MACE-MPA-0+D3(BJ) (machine-learned potential) gives trigonal Al8Te3Se3S2 (No. 156) a bulk modulus of 29 GPa.

DFT-PBE gives cubic Al4As3P (No. 215) a bulk modulus of 71 GPa.

SevenNet-l3i5 (machine-learned potential) predicts that tetragonal Li2TaNbO6 (No. 83) has a bulk modulus of 143 GPa.

PBEsol+D3(BJ)-ATM gives tetragonal NaMgSb (No. 129) (on the lattice of NaMgBi) a bulk modulus of 26 GPa.

SevenNet-l3i5 (machine-learned potential) predicts that monoclinic Hf3Zr3Ti2O16 (No. 5) has a bulk modulus of 181 GPa.

PET-OMat-S (machine-learned potential) gives orthorhombic YSc4N5 (No. 71) a bulk modulus of 183 GPa.

PET-OMat-S (machine-learned potential) predicts that rhombohedral PbMgSeTe (No. 160) has a bulk modulus of 44 GPa.

DFT-PBEsol predicts that trigonal GaAl5N3P3 (No. 156) has a bulk modulus of 117 GPa.

EAM (force field) predicts that fcc gold has a bulk modulus of 167 GPa. When Au (Fm-3m) is measured, the bulk modulus is 173.2 GPa (300 K).

MACE-MPA-0 (machine-learned potential) predicts that orthorhombic Ag2InAl3 (No. 42) has a bulk modulus of 66 GPa.

SevenNet-0 (machine-learned potential) predicts that IrCo3GeSi3 (Pm) has a bulk modulus of 190 GPa.

PET-OMat-S+D3(BJ) (machine-learned potential) gives low cristobalite (silica) a bulk modulus of 17 GPa. Experimentally, SiO2 (P41212) has a bulk modulus of 11.5 GPa (α-cristobalite (cristobalite I)).

Stillinger-Weber (force field) gives Zn2Hg2SeTe3 (Pmm2) a bulk modulus of 50 GPa.

PET-OMat-S (machine-learned potential) predicts that rhombohedral TiNb6N7 (No. 166) has a bulk modulus of 274 GPa.

SevenNet-l3i5 (machine-learned potential) gives GaAl2BAs4 (Cm) a bulk modulus of 65 GPa.

DFT-PBEsol gives B2 YMg (No. 221) a bulk modulus of 44 GPa. Experimentally, it has a bulk modulus of 42 GPa (Voigt average from measured stiffnesses).

SevenNet-0 (machine-learned potential) predicts that Ga3SbAs2 (P3m1) has a bulk modulus of 47 GPa.

MACE-MPA-0 (machine-learned potential) predicts that rhombohedral Fe4GeSi3 (No. 146) has a bulk modulus of 172 GPa.

PET-MAD-S 1.6 (machine-learned potential) predicts that SrZrZn6Ge3 (P-6) has a bulk modulus of 81 GPa.

DFT-PBE gives tetragonal TiAgAl2 (No. 123) a bulk modulus of 109 GPa.

PET-MAD-S 1.6 (machine-learned potential) predicts that Hf2TaCN2 (Pm) has a bulk modulus of 237 GPa.

PBE+D3 gives tetragonal In2PSb (No. 115) a bulk modulus of 50 GPa.

PET-OMat-S (machine-learned potential) predicts that monoclinic MnFe4Pt2Co3 (No. 6) has a bulk modulus of 186 GPa.

PBE+D3(BJ) gives rhombohedral CdHfBr6 (No. 146) a bulk modulus of 13 GPa.

PW91 predicts that B1 aluminum nitride has a bulk modulus of 253 GPa. In the lab, it shows a bulk modulus of 221 GPa (rock-salt, high-pressure phase, zero-pressure value, energy-dispersive XRD).

PET-OMAD-S+D3(BJ) (machine-learned potential) predicts that tetragonal Al2PAs (No. 115) has a bulk modulus of 80 GPa.

rigid-ion Morse (force field) predicts that MgCo3O4 (P3m1) has a bulk modulus of 118 GPa.

DFT-PBEsol predicts that monoclinic Mg2CdZn3O6 (No. 8) has a bulk modulus of 127 GPa.

DFT-PBEsol predicts that face-centered cubic silver has a bulk modulus of 118 GPa. Measurements on it find a bulk modulus of 100.7 GPa (300 K).

DFT-PBEsol predicts that rhombohedral Li2Mg2CO (No. 160) has a bulk modulus of 78 GPa.

MACE-MPA-0 (machine-learned potential) gives PdNiGeSi (Pm) a bulk modulus of 136 GPa.

DFT-r2SCAN gives antifluorite magnesium germanide a bulk modulus of 57 GPa. In experiments on Mg2Ge (Fm-3m), the bulk modulus is 54.6 GPa (single crystal, from measured single-crystal elastic constants).